We ran DFT (r2SCAN) on a (1 1 0)-oriented surface of cubic Y3InN (Pm-3m) and found that its work function is 2.71 eV.

We ran DFT (r2SCAN) on tetragonal Mn5Sc2S8 (I4/mmm) and found that its formation energy is -1.40 eV/atom.

We ran r2SCAN+rVV10 on a (0001)-oriented surface of rhombohedral TlScTe2 (R-3m) and found that its ionization potential is 3.58 eV.

We ran BSE on r2SCAN on monoclinic GeN2S2O8F6 (P21/c) and found that its linear dichroism of the N K edge is 19.61 Mb and its depth of the N K edge's first peak under the conduction band by the Bethe-Salpeter equation is 7.0 eV.

When orthorhombic Ru2Ir (Cmcm) (wavelength: 633, thickness: 10) is calculated with DFT (PBEsol), the least plasma energy over polarisations is 6.79 eV, the ratio of the second-greatest to the greatest of the three principal plasma energies is 1, the reflectance at 633 nm is 76 %, the plasmonic quality −ε1/ε2 at 633 nm is 0.56, the lightness L* is 89 and the redness a* is 1.

We ran r2SCAN with the coupling to phonons on hexagonal NaLiC12 (P-6m2) (spin-orbit: if heavy) and found that its Sommerfeld coefficient γ in r2SCAN, with any correction for spin-orbit coupling is 7.99 mJ/(mol K²).

We ran DFT (r2SCAN) on orthorhombic AlN (Pmn21) and found that its shear modulus is 126 GPa and its Young's modulus is 314 GPa. Experimentally, AlN (P63mc) has a shear modulus of 130 GPa (polycrystal, ultrasonic) and a Young's modulus of 345 GPa (bulk value).

When PtS-type PtO is calculated with DFT (r2SCAN), the bulk modulus is 211 GPa.

When cubic Be4PoTe3 (P-43m) is calculated with r2SCAN+rVV10, the magnetic moment is 0.00 μB/atom.

We ran DFT (r2SCAN) on monoclinic BaLaThAu3Bi4 (Cc) and found that its shear modulus is 32 GPa and its Young's modulus is 83 GPa.

We ran DFT (r2SCAN) on cubic AgGa3 (Pm-3m) and found that its formation energy is 0.14 eV/atom.

We ran Boltzmann equation in r2SCAN on orthorhombic In3GaSe3 (Pnnm) (temperature: 300) and found that its mean lattice thermal conductivity in r2SCAN at 300 K is 0.87 W/(m K), its lattice thermal conductivity in its worst direction at 300 K by the Boltzmann equation in r2SCAN is 0.43 W/(m K), its ratio of the best direction's lattice thermal conductivity to the worst's at 300 K by the Boltzmann equation in r2SCAN is 3.04, its mean width of the phonons, as a share of their frequency, at 300 K by the Boltzmann equation in r2SCAN is 3.31 % and its share of the lattice thermal conductivity that is tunnelling between modes at 300 K by the Boltzmann equation in r2SCAN is 13.68 %.

When Mg2Ni4SnSb (P4/mmm) is calculated with r2SCAN, at 300 K with vibrations, the volume at 300 K with vibrations by r2SCAN is 14.50 Å³ per atom.

We ran Boltzmann transport at a constant relaxation time (r2SCAN's bands fitted to HSE06's, with spin-orbit coupling) on tetragonal CdAs2 (I4122) (temperature: 900, bands: hse06, doping: 19) and found that its Seebeck coefficient with 10¹⁹ electrons per cm³ at 900 K from the bands alone is -324 μV/K, its conductivity mass with 10¹⁹ electrons per cm³ at 900 K is 0.22 mₑ, its complexity factor with 10¹⁹ electrons per cm³ at 900 K is 2.5, its peak power factor with electrons at 900 K for 10 fs is 28.8 μW/(cm K²), its peak power factor with electrons at 900 K for 10 fs along the best axis is 46.7 μW/(cm K²) and its ratio of the best axis's peak power factor with electrons at 900 K to the worst axis's at that doping is 2.4.

When orthorhombic YReBeB3 (Pbam) is calculated with DFT (r2SCAN), the volume is 10.9 Å³/atom.

When monoclinic BiTeSe3 (P21/m) is calculated with r2SCAN+rVV10, for the best-conducting or the mean polarisation (remark: above a zero of ε1 at 0.53 eV that is too damped to count), the energy of the lowest plasmon for the best-conducting or the mean polarisation is 16.63 eV.